At the HSE06 hybrid DFT level, the V_Mg^0 defect (site 1 of 3) in Cd3Mg3Se4Te2 in P1, triclinic (supercell of 24 atoms) shows a theoretical max. energy gap near E_F of 1.722 eV, a theoretical HOMO-LUMO energy gap ΔE_HL of 0.000 eV and a largest atomic spin magnetic moment of 0.517 Bohr magnetons.
At the DSH level, Zn3CdS3Te in Cm, monoclinic shows a theoretical max. energy gap near E_F of 1.564 eV and a theoretical HOMO-LUMO energy gap ΔE_HL of 1.564 eV.
According to r2SCAN meta-GGA, the P_Se defect in ZnCdSeTe in R3m, rhombohedral (x_P = 14.3%) has a theoretical max. energy gap near E_F of 0.578 eV and a theoretical HOMO-LUMO energy gap ΔE_HL of 0.000 eV.
At the DFT (PBEsol) level, CuKH2 in C2/m, monoclinic shows a theoretical max. energy gap near E_F of 1.148 eV and a theoretical HOMO-LUMO energy gap ΔE_HL of 1.148 eV.
According to HSE12s, perovskite TiYO3 in Pnma, orthorhombic (remark: doubtful) has a theoretical max. energy gap near E_F of 2.964 eV. Experimentally, it has a band gap of 1.0 eV (perovskite, Mott insulator).
At the HSE06 hybrid DFT level, O substituting for Cl in Cs2SeF4Cl2 in I4/m (1 in 8) shows a theoretical max. energy gap near E_F of 2.156 eV, a theoretical HOMO-LUMO energy gap ΔE_HL of 1.743 eV, a M_tot per cell of 1 Bohr magnetons and a largest atomic spin magnetic moment of 0.311 Bohr magnetons.
According to r2SCANh, the V_S^0 defect (next to 1 Hg and 3 Zn) in ordered Hg0.5Zn0.5S in R3m, rhombohedral (supercell of 28 atoms) has a theoretical max. energy gap near E_F of 1.794 eV and a theoretical HOMO-LUMO energy gap ΔE_HL of 1.794 eV.
At the RS-DDH level, LiO in C2/m shows a theoretical max. energy gap near E_F of 7.115 eV and a theoretical HOMO-LUMO energy gap ΔE_HL of 7.115 eV. As measured, LiO (P63/mmc) has an optical gap of 3.0 eV (powder, 295 K, UV/Vis diffuse reflectance).
According to r2SCAN meta-GGA, CSiO4 in P2_1, monoclinic has a theoretical max. energy gap near E_F of 7.080 eV and a theoretical HOMO-LUMO energy gap ΔE_HL of 7.080 eV.
At the DFT (PBEsol) level, the Br_O defect in Cu2BaO2 in I4_1/amd, tetragonal (1 in every 12 substituted) (remark: doubtful: the moment doesn't fit the electron count, so bands are partly filled on this k-mesh) shows a theoretical max. energy gap near E_F of 1.133 eV and a theoretical HOMO-LUMO energy gap ΔE_HL of 0.000 eV.
According to DD-r2SCANH, the O_i^0 defect in Si in C2/m, monoclinic (supercell of 54 atoms) has a theoretical max. energy gap near E_F of 1.280 eV and a theoretical HOMO-LUMO energy gap ΔE_HL of 1.280 eV. Measurements on undoped Si (diamond cubic, Fd-3m) find a band gap of 1.12 eV (300 K, absorptance spectroscopy with Tauc analysis).
At the DFT (PBEsol) level, the V_O^0 defect (site 2 of 3) in ZnCa3O4 in Pmn2_1, orthorhombic (supercell of 32 atoms) shows a theoretical max. energy gap near E_F of 1.440 eV and a theoretical HOMO-LUMO energy gap ΔE_HL of 1.440 eV.
At the DFT-LDA level, the V_Te^0 defect in Pb3S2Te in P-1, triclinic (supercell of 24 atoms) shows a theoretical max. energy gap near E_F of 0.343 eV and a theoretical HOMO-LUMO energy gap ΔE_HL of 0.343 eV.
According to vdW-DF2, the S_O defect (site 1 of 3) in alpha-LaB3O6 (1 in every 36 substituted) has a theoretical max. energy gap near E_F of 3.678 eV and a theoretical HOMO-LUMO energy gap ΔE_HL of 3.678 eV.
At the HSE06 hybrid DFT level, the Ba_Lu defect in scheelite-type VLuO4 in I4_1/a, tetragonal (1 in every 4 substituted) (remark: doubtful: a hybrid seldom loses a moment, so this one has probably kept a false state from its start) shows a theoretical max. energy gap near E_F of 3.854 eV, a theoretical HOMO-LUMO energy gap ΔE_HL of 0.000 eV, a M_tot per cell of 0.000 Bohr magnetons and a largest atomic spin magnetic moment of 0.002 Bohr magnetons. Experimentally, undoped VLuO4 (I41/amd) has a band gap of 3.76 eV (optical absorption).
At the LC-ωPBE level, the S_Pt^0 defect (site 2 of 2) in Pt2SnHfS8 in P1, triclinic (supercell of 24 atoms) shows a theoretical max. energy gap near E_F of 5.943 eV and a theoretical HOMO-LUMO energy gap ΔE_HL of 5.943 eV.